DFT results

gold (Im-3m) | rMS-RPBEl | volume 17.2 Å³ per atom [lab value: Au (Fm-3m): volume 16.88 Å³/atom (293 K, diffraction)]